Calculated properties

Ca3Rh2Bi3 (Cmcm) was studied in r2SCAN meta-GGA, where its density equals 7.75 g/cm³, its energy above competing phases equals 35 meV/atom, its cohesive energy equals 3.71 eV/atom and its states at Fermi level equals 0.47 per eV per atom.
Li4Cu3Mn3Sn2O16 (No. 8) was studied in r²SCAN+U, where its volume equals 10.0 Å³ per atom.
Within r2SCAN meta-GGA, LuTa3O9 (No. 4) is found to have a calculated least direct gap of 4.10 eV.
Within r2SCAN meta-GGA, YGeO (P4/nmm) is found to have a shear modulus of 46 GPa and a Young's modulus of 119 GPa.
SbI3Cl8 (No. 2) was studied in HSE06 hybrid DFT, where its calculated band gap equals 2.17 eV.
SrAl2S4 (No. 66) was studied in r2SCAN meta-GGA, where its bulk modulus equals 40 GPa.
Within r2SCAN meta-GGA, CaV2O6 (No. 12) is found to have a density of 3.58 g/cm³, an energy above competing phases of 6 meV/atom and a cohesive energy of 5.96 eV/atom.
Within r2SCAN meta-GGA, Ti5WRe4 (No. 166) is found to have a shear modulus of 54 GPa and a Young's modulus of 151 GPa.
orthorhombic AgTaO3 was studied in HSE06 with spin-orbit coupling where it matters, at 300 K, where its density-of-states mass of the electrons in HSE06 equals 0.99 mₑ.
Within HSE06 hybrid DFT, Ag3AuTe2 (No. 214) is found to have a calculated band gap of 0.52 eV. Experiment gives it a band gap of 0.58 eV (cubic petzite, powder, 300 K, UV-Vis-NIR diffuse reflectance).
TmCuPb (No. 186) was studied in DFT (PBEsol), where its density equals 11.57 g/cm³ and its states at Fermi level equals 0.14 per eV per atom.
Within DFT-LDA, Ba2Pd5Au12 (R-3m) (compare: mixture) is found to have a calculated band gap in LDA of 0.00 eV.
CuSc8Al7F48 (No. 2) was studied in r2SCAN meta-GGA, where its shear modulus equals 39 GPa and its Young's modulus equals 77 GPa.
Pb3(AsO4)2 (P21/c) was studied in G0W0 from r²SCAN, where its calculated band gap by G0W0 equals 5.39 eV.
Within r2SCAN meta-GGA, MnCo2Ga8 (No. 65) (remark: the magnetic order is undecided) is found to have a net magnetic moment of 0.00 μB per atom.
Within r²SCAN, against HSE06's band edges, Mo_Cu in Cu2HgGeSeS3 (No. 8) is found to have a defect's deepest level, from the nearer band edge of 0.21 eV, a peak of the defect's emission of 0.62 eV and a defect's classical barrier to capture of 0.83 eV.
Within r2SCAN meta-GGA, Ti2CrPd (No. 225) is found to have a volume of 14.5 Å³ per atom.
V_Cu^{0} in CuInTe2 (No. 122) was studied in r²SCAN+rVV10, where its change of the net moment by a vacancy equals 0.00 μB.
Within r2SCAN meta-GGA, a (31-2)-oriented Zr4TiN4 surface (No. 12) (slab: large) is found to have an adsorption energy of H by r2SCAN of -0.75 eV.
Within r2SCAN meta-GGA, BaZnOSe (P63mc) is found to have a bulk modulus of 56 GPa.
Within r²SCAN+rVV10, ordered AlTe0.5Se0.5 (No. 187) is found to have a shear modulus of 17 GPa and a Young's modulus of 43 GPa.
Within r²SCANh, HfSn7O16 (No. 71) is found to have a formation energy of -2.10 eV per atom.
Within DD-RSH-CAM, SnBrF (No. 129) is found to have a calculated band gap by DD-RSH-CAM of 3.24 eV.
Within HSE06 hybrid DFT, GePN3 (P21) is found to have a calculated band gap of 5.48 eV.
The (210) surface of ZrCu2Cd (Fm-3m) was studied in r2SCAN meta-GGA, where its work function equals 3.79 eV.
DyCrO4 (I41/amd) was studied in HSE06 hybrid DFT (remark: 4f levels left out), where its calculated band gap equals 2.00 eV.
Within HSE06 hybrid DFT, Mg3Se2S (Cmc21) is found to have a formation energy of -1.47 eV per atom.
Within r2SCAN meta-GGA, Heusler MgNi2Sb is found to have a density of 7.67 g/cm³, an energy above competing phases of 130 meV/atom, a cohesive energy of 3.58 eV/atom and a states at Fermi level of 0.39 per eV per atom.
Zr10Sn7 (No. 162) was studied in r²SCAN+rVV10, where its shear modulus equals 60 GPa and its Young's modulus equals 154 GPa.
Within r2SCAN meta-GGA, a dilute Au solute in Ti8CN4 (No. 115) is found to have a heat of solution of Au of 2.15 eV, a heat of solution of Au at saturation of 3.09 eV and a change of volume by one atom of Au of 4.6 Å³.
RbGaSn3 (No. 107) was studied in r²SCAN+rVV10, where its bulk modulus equals 40 GPa.
W11Mo5 (Pm) was studied in BEEF-vdW, where its volume equals 16.1 Å³ per atom.